First-principles data

According to rVV10, FeB-type MnB has a lattice constant a of 5.450 Å, a lattice constant b of 2.984 Å and a lattice constant c of 4.113 Å. In the lab, it shows a = 5.58, b = 2.98, c = 4.15 Å (room-temperature XRD, on the paper's own axes).
According to r2SCAN0, D022 VPt3 [I4/mmm] has a lattice constant a of 3.888 Å and a lattice constant c of 7.859 Å. Experiment gives it a = 3.839, c = 7.796 Å (diffraction).
According to DFT (PBE), Ta2NiS5 [Cmcm] has a lattice constant a of 3.427 Å, a lattice constant b of 13.925 Å and a lattice constant c of 15.198 Å. When Ta2NiS5 (Cmcm) is measured, a = 3.415, b = 12.146, c = 15.097 Å (orthorhombic, earlier experimental structure determination, on the paper's own axes).
At the SCAN level, M'-type YTaO4 shows a lattice constant a of 5.100 Å, a lattice constant b of 5.447 Å, a lattice constant c of 5.300 Å and a cell angle β of 96.29 degrees. In experiments on it, a = 5.109, c = 5.296 Å (powder, synchrotron X-ray diffraction, on the paper's own axes).